crystal; symmetry; case; theory; remark; result; measured
ZrNiGeAs; P4/nmm, #129; +1.5% shear strain between [110] and [001]; DFT-PBEsol; -; "average nearest-neighbor distance ⟨dNN⟩ 2.528 Å; shortest Ge–neighbor distance in the first coordination shell 2.623 Å; longest center-to-vertex distance in the Ge coordination polyhedron 2.881 Å"; -
V₂WS₂Se₄; P3m1, #156; -; N12; -; "DOS near EF (about ±0.2 eV) 0.506 states/eV per atom; spin polarisation in the vicinity of the Fermi level -3.89 %; max. atomic spin moment ms 0.589 Bohr magnetons"; -
Hg₃Lu₂Y; P4/mmm, #123; -; WC+SOC; -; theoretical E_gap 0.0 eV; -
RbKNaAuF6; F-43m; -; LAK; -; cell volume per atom 16 Å^3/atom; -
ZrHfS₄; P3̄m1, #164; -; TASK; -; theoretical E_gap 1.6 eV; -
β-HgS; F4̄3m, #216; -; PET-OMat-S (machine-learned potential); -; energy difference ΔE with respect to the P3m1 phase -0.12 meV per atom; -
Ga₂Ni₂Sr; P4/nmm, #129; -; MACE-MPA-0 (machine-learned potential); -; "VRH shear modulus G 24.02 GPa; Hill-averaged Young's modulus 64.27 GPa; energy difference ΔE with respect to the I4/mmm phase 8.13 meV per atom; Poisson's ratio (Hill) 0.338; longitudinal wave velocity of the polycrystalline aggregate 3.973 km s⁻¹; transverse elastic wave velocity in the polycrystal 1.964 km s⁻¹"; -
In₄Au₃CuLa₂; P4̄m2, #115; -; PET-MAD-S 1.6 (machine-learned potential); without LO-TO splitting; highest-frequency Γ mode without LO–TO splitting 191 cm-1; -
C₉H₅F₃MoO₃; P1, #1; at 8 GPa; HSE06+D3(BJ); -; cell volume per atom 9 Å^3/atom; C9H5F3MoO3 (P1) at ambient pressure: volume 12.06 Å³/atom (123 K, diffraction)
W₃TaS₇Se; P3m1, #156; -; DFT (LDA); -; DOS near EF (about ±0.4 eV) 0.193 states/eV per atom; -
TaHfS₂Se₂; -; sheet, +2.4% biaxial strain in its plane; DFT-r2SCAN; -; "DOS near EF (about ±0.2 eV) 0.402 states/eV per atom; E(ε) − E(0) 12.89 meV per atom; average in-plane stress (tensile positive) 2.295 N/m"; -
double perovskite BiCuCs₂Cl₆; -; -; DFT-r2SCAN; -; cell volume per atom 29 Å^3/atom; -
Pt₁₂CuMnTa₂; I4/mmm, #139; -; SCAN+rVV10; -; magnetization M 0.3 Bohr magnetons per atom; -
BaZnO2; P3121; +1% uniaxial strain along [0001]; DFT-HSE06; -; cell volume per atom 17 Å^3/atom; unstrained BaZnO2 (P3121): volume 17.00 Å³/atom (diffraction)
B₄P₃Bi; I4̄2m, #121; -; DFT-r2SCAN; -; Debye temperature (elastic) 697.1 K; -
Sn6In6P2N; C2/m; -; DFT-r2SCAN; -; Sn-site bond distance averaged over the first neighbor shell 2.459 Å; -